DFT results

ZrAgGa [No. 194]
functional: HSE06 hybrid DFT
volume: 18.4 Å³/atom

Sn3Pb3STe5 [Cm], -2.4% biaxial strain in the (001) plane
functional: GGA-PBEsol
volume: 29.8 Å³/atom

V8Au [No. 139], +2% uniaxial deformation along [001]
functional: MACE-MPA-0 (machine-learned potential)
volume: 13.9 Å³/atom

NO2 [P-1], at 3 GPa
functional: rVV10
volume: 11.2 Å³/atom
lab value: NO2 (P21/c) at ambient pressure: volume 13.54 Å³/atom (228 K, diffraction)

Cs2HfBr5I [No. 107], +2% (110) biaxial strain
functional: GGA-PBEsol
volume: 37.2 Å³/atom

Ba5In [No. 123]
functional: r2SCAN meta-GGA
volume: 57.0 Å³/atom

BaPbCo2O6 [No. 187], ferromagnetic order
functional: r2SCAN meta-GGA
volume: 12.6 Å³/atom

Zr4Fe7Ge6 [No. 229]
functional: PET-OMat-S (machine-learned potential)
volume: 14.7 Å³/atom

SrPdAuAsSb [No. 129]
functional: MS-B86bl
volume: 22.8 Å³/atom

Mg4SnSiO8 [No. 156]
functional: GGA-PBEsol
volume: 11.3 Å³/atom

CuAl2-type dichromium boride, +2% uniaxial deformation along [001]
functional: r2SCAN meta-GGA
volume: 9.3 Å³/atom
lab value: unstrained Cr2B (I4/mcm): volume 9.67 Å³/atom (diffraction)

CsRbReO4 [I-4]
functional: GGA-PBEsol
volume: 28.7 Å³/atom

TiWCN [No. 160]
functional: GGA-PBEsol
volume: 9.9 Å³/atom

In3GaAl2Sb5P [Cm]
functional: GGA-PBEsol
volume: 30.1 Å³/atom

In2Al2As3Sb [No. 42]
functional: GGA-PBEsol
volume: 26.9 Å³/atom

CoRuZrSi2 [No. 22]
functional: HSE06 hybrid DFT
volume: 14.3 Å³/atom

BaFeRhO6 [P312], at 1.5 GPa
functional: GGA-PBEsol
remark: doubtful
volume: 13.5 Å³/atom

TiNbRu3Al3 [Pmm2]
functional: GGA-PBEsol
volume: 14.6 Å³/atom

Zr2AgAuHg4 [No. 38]
functional: MACE-MPA-0 (machine-learned potential)
remark: doubtful: it relaxed to a cell whose proportions differ from the given one's by over 8%
volume: 20.9 Å³/atom

CoAuInSb [No. 10], Pm ordering, 67% unlike pairs
functional: PET-OMat-S (machine-learned potential)
volume: 20.3 Å³/atom

BeCaTe2 [No. 122]
functional: GGA-PBEsol
remark: doubtful: it relaxed to a cell whose proportions differ from the given one's by over 8%
volume: 27.2 Å³/atom

ZnIrCl6 [R-3]
functional: GGA-PBEsol
volume: 20.3 Å³/atom

Sr2Os4GeP3 [Amm2]
functional: GGA-PBEsol
volume: 17.8 Å³/atom

strontium manganese trioxide [No. 167]
functional: HSE06 hybrid DFT
remark: not the ground state
volume: 10.9 Å³/atom
lab value: SrMnO3 (P63/mmc): volume 11.64 Å³/atom (diffraction)

Ti2Cu3 [I4/mmm]
functional: r2SCAN meta-GGA
volume: 13.7 Å³/atom
lab value: volume 13.77 Å³/atom (diffraction)

CsRb2ReO4 [No. 113]
functional: vdW-DF2
volume: 23.4 Å³/atom

AgAuZnSiS4 [I-4], +1% biaxial strain in the (001) plane
functional: r2SCAN meta-GGA
volume: 20.7 Å³/atom

C3H6Cl6Si3 [No. 2], under 2 GPa pressure
functional: r2SCAN+D3(BJ)-ATM
volume: 14.7 Å³/atom
lab value: C3H6Cl6Si3 (P-1) at ambient pressure: volume 17.37 Å³/atom (293 K, diffraction)

Ti4PtNiAl6 [No. 44], +0.5% (001) biaxial strain
functional: EAM (force field)
volume: 16.3 Å³/atom

In2Al2B3N7 [No. 44]
functional: GGA-PBEsol
volume: 9.4 Å³/atom

MgCd3SeTe3 [P3m1], -2.4% biaxial strain in the (0001) plane
functional: r2SCAN meta-GGA
volume: 32.3 Å³/atom

C4H8N10O8 [No. 2], under 3 GPa pressure
functional: HSE06+D3(BJ)
remark: doubtful: the cell isn't fully relaxed
volume: 8.6 Å³/atom
lab value: C4H8N10O8 (P-1) at ambient pressure: volume 9.79 Å³/atom (296 K, diffraction)